{"formula": "ScInAlN₃", "sg": "P3m1", "xc": "DFT-r2SCAN", "mean atomic volume [Å³/atom]": 10.8}
{"formula": "CaScZn₄", "sg": "Pmmm", "case": "(001) in-plane biaxial strain of +1%", "xc": "vdW-DF2", "mean atomic volume [Å³/atom]": 20.9}
{"formula": "MgPtCuIn", "sg": "F-43m", "xc": "DFT-HSE06", "mean atomic volume [Å³/atom]": 16.4}
{"formula": "MgTi₃N", "sg": "Pm3̄m", "xc": "DFT-PBEsol", "mean atomic volume [Å³/atom]": 14.3}
{"formula": "rhombohedral Bi₂Se₃", "case": "-4.5% uniaxial strain parallel to [0001]", "xc": "DFT (LDA)", "mean atomic volume [Å³/atom]": 26.7, "lab value": "unstrained Bi2Se3 (R-3m): volume = 28.38 Å³/atom (diffraction)"}
{"formula": "RhCo₂Sn", "sg": "P4/mmm", "xc": "DFT-PBEsol", "mean atomic volume [Å³/atom]": 13.4}
{"formula": "ordered Cd₀.₅Hg₀.₅Te", "sg": "Pmn2₁", "xc": "Stillinger-Weber (force field)", "mean atomic volume [Å³/atom]": 33.8}
{"formula": "Sc₄SSe₃Te₂", "sg": "R3m", "xc": "HSE06+D3(BJ)", "mean atomic volume [Å³/atom]": 24.1}
{"formula": "Sr₄La₂AlInO₂", "sg": "I4/mmm", "xc": "DFT-HSE06", "mean atomic volume [Å³/atom]": 27.0}
{"formula": "zinc-blende GaSb", "sg": "F-43m", "case": "+2% biaxial strain in the (001) plane", "xc": "DFT-HSE06", "mean atomic volume [Å³/atom]": 29.5}
{"formula": "Cu₂InGaTe₄", "sg": "I4̄2m", "xc": "DFT-HSE06", "mean atomic volume [Å³/atom]": 29.1}
{"formula": "L12 Pt3Cu", "sg": "Pm-3m", "xc": "rSCAN", "mean atomic volume [Å³/atom]": 14.4}
{"formula": "CsI₂", "sg": "C2/m", "xc": "DFT-r2SCAN", "mean atomic volume [Å³/atom]": 55.8}
{"formula": "MnIrCoGe", "sg": "F4̄3m", "case": "under an applied pressure of 9 GPa", "xc": "DFT-HSE06", "mean atomic volume [Å³/atom]": 12.7}
{"formula": "β-GaN", "xc": "BEEF-vdW", "mean atomic volume [Å³/atom]": 11.9, "lab value": "GaN (P63mc): volume = 11.52 Å³/atom (diffraction)"}
{"formula": "Cu2CdGeSSe3", "sg": "Cm", "case": "at 3 GPa", "xc": "DFT-r2SCAN", "mean atomic volume [Å³/atom]": 21.3}
{"formula": "SrCu₄P₂", "sg": "R3̄m", "xc": "r2SCAN+D3(BJ)", "mean atomic volume [Å³/atom]": 15.3}
{"formula": "Zn₃CdO₂S₂", "sg": "C2", "xc": "HSE03", "mean atomic volume [Å³/atom]": 16.6}
{"formula": "RhCu₂", "sg": "P6̄2m", "xc": "DFT-r2SCAN", "mean atomic volume [Å³/atom]": 12.7}
{"formula": "PbRuTeO₆", "sg": "P312", "case": "(0001) in-plane biaxial strain of -2%", "xc": "SOGGA", "mean atomic volume [Å³/atom]": 13.8}
{"formula": "L12 Co₃Pt", "xc": "optB86b-vdW", "mean atomic volume [Å³/atom]": 11.9}
{"formula": "HgTe", "sg": "P4₂/mnm", "xc": "DFT-r2SCAN", "mean atomic volume [Å³/atom]": 37.6, "lab value": "HgTe (F-43m): volume = 33.70 Å³/atom (diffraction)"}
{"formula": "CaAlIn", "sg": "I4/mmm", "xc": "r2SCAN+SOC", "mean atomic volume [Å³/atom]": 25.2}
{"formula": "Ti₂AlC", "sg": "R3m", "xc": "MACE-MPA-0 (machine-learned potential)", "mean atomic volume [Å³/atom]": 13.9}